Computed values

According to PET-OMATPES (a learned potential that was trained on r2SCAN), at its own relaxed structure and not DFT's, hexagonal MnPtGa [P63/mmc, #194] has a V/N of 15.1 Å^3/atom. Experimentally, it has a volume of 15.08 Å³/atom (diffraction).
According to r2SCAN+rVV10, Sr2SnSe5 [P21212, #18] has an atomization energy per atom of 4.00 eV per atom.
At the optB88-vdW level, Magnéli phase V4O7 shows a V/N of 10.1 Å^3/atom. In experiments on V4O7 (P-1), the volume is 9.82 Å³/atom (diffraction).
At the RPBE level, Ag2In2GeSe6 [Cc, #9] shows a lattice parameter along the a axis of 13.295 Å, a length of lattice vector b of 7.853 Å, a length of lattice vector c of 13.259 Å and a lattice parameter β of 108.75 degrees. In experiments on it, a = 12.692, b = 7.492, c = 12.644 Å (on the paper's own axes).
According to r2SCAN+D4, inverse Heusler Fe2CoSi [F-43m] has a lattice parameter along the a axis of 5.550 Å. When Fe2CoSi (F-43m) is measured, a = 5.64 Å (polycrystal, 295 K, powder X-ray diffraction).
According to r2SCAN+rVV10, PbTaSe2 [P-6m2, #187] has a V/N of 24.1 Å^3/atom. As measured, it has a volume of 23.96 Å³/atom (diffraction).
According to SCAN, SrMgSnSe4 [Fdd2, #43] has a heat of formation of -1.23 eV per atom.
At the RPBE level, D024 HfPd3 [P63/mmc] shows a V/N of 16.6 Å^3/atom. In experiments on it, the volume is 15.57 Å³/atom (diffraction).